Simulation summary

According to DFT-PBEsol, LiCu<sub>2</sub>Ge [Fm-3m, No. 225] has a B<sub>0</sub> of 104 GPa.
According to DFT-PBE, A15 V<sub>3</sub>Sn has a mean density of states in a window of roughly ±0.2 eV centred on E<sub>F</sub> of 1.481 states/eV per atom.
According to DFT (LDA), nickeline (nickel arsenide) [P6<sub>3</sub>/mmc, No. 194] (+1% equibiaxial strain in (11-20)) has a mean density of states in a window of roughly ±0.2 eV centred on E<sub>F</sub> of 0.549 states/eV per atom, a mean Fermi velocity ⟨v<sub>F</sub>⟩ of 5.724 10⁵ m/s, a strain energy per atom of 1.710 meV atom⁻¹ and a half-trace of the in-plane stress tensor (compression negative) of 1.931 GPa.
According to PET-MAD-S 1.6 (machine-learned potential), B2AsSb [R3m] (+3% biaxial strain in the (11-20) plane) has a direction-averaged lattice contribution to the thermal conductivity at 300 K of 209.4 W/m-K, a phonon thermal conductivity perpendicular to the c-axis at 300 K of 251.7 W/m-K, a c-axis lattice thermal conductivity at 300 K of 124.6 W/m-K and a κ<sub>l</sub>,avg (300 K, no isotope scattering) of 260.6 W/m-K.
At the rev-vdW-DF2 level, rock-salt TiC [Fm-3m] (+2.4% biaxial strain in the (001) plane) shows an atomic volume of 10.5 Å3/atom. When unstrained TiC (Fm-3m) is measured, the volume is 10.13 Å³/atom (diffraction).
At the DFT-PBE level, Li8Se3O [Pm-3m] shows a largest normal-mode wavenumber at the simulation cell's Brillouin-zone center of 528.4 cm-1.
At the PET-OMAD-S (machine-learned potential) level, NbMo [Pm-3m] shows an arithmetic mean of the Voigt and Reuss shear moduli of 56.79 GPa, a VRH Young's modulus of 155.7 GPa, a polycrystalline Poisson's ratio ν (Hill average) of 0.371, a v<sub>L</sub> (polycrystal) of 5.365 km s⁻¹, a v<sub>t</sub> (polycrystal) of 2.429 km s⁻¹ and a θ<sub>D</sub> from elastic constants of 321.6 K. When Nb0.5Mo0.5 (alloy, bcc, Im-3m) is measured, the Debye temperature is 380 K (calorimetric).
According to DFT-HSE06, LiCuGa<sub>2</sub>Te<sub>4</sub> [I-4, No. 82] has a calculated band-gap energy of 1.76 eV.
At the DFT-PBEsol level, BaZn [Pm-3m, No. 221] (using the BaCd cell parameters) shows a room-temperature resistivity of 31.3 μΩ cm.
At the DFT (LDA) level, TiPd<sub>2</sub>Al [Fm-3m, No. 225] (using the ZrPd<sub>2</sub>Al cell parameters) shows a mean density of states in a window of roughly ±0.2 eV centred on E<sub>F</sub> of 0.895 states/eV per atom and a mean Fermi velocity ⟨v<sub>F</sub>⟩ of 2.927 10⁵ m/s.
According to PET-MAD-S 1.6 (machine-learned potential), wurtzite ZnO [P63mc] (at 8 GPa) has an atomic volume of 11.2 Å3/atom. Experimentally, ZnO (P63mc) at ambient pressure has a volume of 11.90 Å³/atom (293 K, diffraction).
At the DFT-r2SCAN level, silicon carbide [P6<sub>3</sub>/mmc, No. 194] shows a calculated band-gap energy of 0.00 eV. As measured, SiC (8-layer polytype, P63mc) has a band gap of 2.8 eV (optical).
At the DFT-PBEsol level, delafossite copper gallium oxide shows an elastic stiffness constant C<sub>33</sub> of 497.2 GPa, an elastic stiffness constant C<sub>44</sub> of 30.25 GPa, a polycrystalline Poisson's ratio ν (Hill average) of 0.335, a v<sub>L</sub> (polycrystal) of 6.305 km s⁻¹, a v<sub>t</sub> (polycrystal) of 3.138 km s⁻¹ and a θ<sub>D</sub> from elastic constants of 472.2 K.
According to PET-OMAD-S (machine-learned potential), ordered K<sub>1.75</sub>Na<sub>0.25</sub>S [P-43m, No. 215] has an atomic volume of 31.7 Å3/atom.
According to PBEsol on HSE06 bands + SOC, BN [F-43m] (-0.5% biaxial strain in the (001) plane) (remark: doubtful) has a μ<sub>p</sub> normal to the strained plane at 300 K of 425.4 cm²/(V s). Measurements on BN (cubic, F-43m) find a hole mobility of 500 cm²/(V s) (300 K, p-type, acceptor concentration 5e18 cm-3).
According to r2SCAN+D3(BJ), lithium zinc phosphide [F-43m, No. 216] (uniaxial strain ∥ [001]: -1.5%) has a strain energy per atom of 1.589 meV atom⁻¹ and a stress along the uniaxial loading direction (positive for tension) of -1.985 GPa.